[DFT-r2SCAN] LaHoSiO4Te (Pbcm): high-frequency dielectric constant ε∞ (r2SCAN) = 5.51
[r2SCAN+rVV10] cubic Na3AsTe3 (No. 198): shear modulus = 8 GPa, Young's modulus E = 22 GPa
[DFT-r2SCAN] Cu2Cd3Ge4S12 (I-4), (101) surface: surface energy = 0.52 J/m²
[DD-RSH-CAM] trigonal LiMgAlO3 (No. 151): computed smallest vertical gap relative to the band gap Eg, both from DD-RSH-CAM = 0.00 eV
[DFT-r2SCAN] orthorhombic BaPdSe (No. 63): ΔHf = -1.38 eV per atom
[DFT-HSE06] tetragonal cadmium telluride (CdTe) (No. 129): computed bandgap = 1.19 eV [lab value: CdTe (F-43m): band gap 1.5 eV (single crystal, 300 K, photoacoustic absorption edge)]
[DFT-r2SCAN] Ba2Sr3NiCu4 (Cmcm): V/N = 29.4 Å3/atom
[DFT-r2SCAN] hexagonal Zr5Mo2Si2C6 (No. 194), (0001) facet: work function = 5.00 eV
[DFT-r2SCAN] trigonal W7Re2B4C7 (No. 156): V/N = 10.0 Å3/atom
[r2SCANh] GdSn22TaO48 (Cmm2): density ρ = 7.09 g cm⁻³, decomposition energy ΔEd (compound minus competing phases) = 21 meV/atom
[DFT-HSE06] CdHfN2 (R-3m): computed bandgap = 2.88 eV
[DFT-r2SCAN] Cr2B (I4/mcm), (103) surface, no spin: surface energy = 3.93 J/m²
[DFT-r2SCAN] monoclinic Sr2AgTcO6 (No. 14): V/N = 13.8 Å3/atom
[DFT-r2SCAN] orthorhombic Ti5SiSb3 (No. 63): bulk elastic modulus = 115 GPa
[DFT-HSE06] Ca3Gd9Al13Si7O44N4 (C2): computed bandgap = 4.47 eV
[DFT-PBEsol] Pd2RhTe2Se (Pnma), (110) surface: surface energy = 0.58 J/m²
[DFT-HSE06] rhombohedral ordered SnSe0.75S0.25 (No. 160): ΔHf = -0.39 eV per atom
[DFT-HSE06] monoclinic HgAl4O7 (No. 15): computed bandgap = 3.89 eV
[r2SCAN+rVV10] triclinic SbB3N3F3 (No. 1): ΔHf = -1.83 eV per atom
[DFT-r2SCAN] SrRh2P4 (I4/mmm), (312) surface: surface energy = 0.90 J/m²
[DFT-r2SCAN] trigonal Na2Ba4C12H7 (No. 164): density ρ = 3.46 g cm⁻³, decomposition energy ΔEd (compound minus competing phases) = 7 meV/atom, cohesive energy (E_coh) = 5.01 eV per atom, DOS(EF) = 0.13 per eV per atom
[DFT-PBEsol] WNi12Sn2Te2 (I4mm): computed bandgap = 0.00 eV
[RPBE] trigonal Mn2Fe7Si3 (No. 164), (11-20) facet (remark: on (11−20), next to Fe, Mn and Si): final-state energy EFS for N2 dissociation (adjacent fragments, RPBE) = -0.60 eV
[DFT-r2SCAN] tetragonal Hf2IrHg (No. 129): ΔHf = -0.49 eV per atom
[r2SCAN+rVV10] rhombohedral Li2Sn2TeSe2 (No. 166): bulk elastic modulus = 44 GPa
[DFT-r2SCAN] β-NaFeO2-type magnesium tin nitride, H_i: E_bind (single H interstitial) = -1.55 eV, change in cell volume induced by one extra hydrogen atom = 12.5 Å3, Δμ_tot of the cell upon incorporation of a single H atom = 0.00 μ_B
[RPBE] monoclinic Ni3Sn2Si2 (No. 11), (001) facet, slab: large: Ead of H using RPBE = 0.30 eV
[revTPSS] trigonal Hf2Sb2N (No. 164): density ρ = 10.33 g cm⁻³, DOS(EF) = 0.43 per eV per atom
[r2SCAN+rVV10] orthorhombic Zr2In2Si3Te (No. 47): ΔHf = -0.58 eV per atom
[DFT-r2SCAN] Mn5FeN2 (Cmmm): density ρ = 6.37 g cm⁻³, decomposition energy ΔEd (compound minus competing phases) = 42 meV/atom, cohesive energy (E_coh) = 4.13 eV per atom, DOS(EF) = 0.30 per eV per atom
[DFT-r2SCAN] trigonal Co3Ni4ZnGa4 (No. 156): bulk elastic modulus = 175 GPa
[r2SCAN+rVV10] triclinic GdIn6GaSe20 (No. 1): bulk elastic modulus = 18 GPa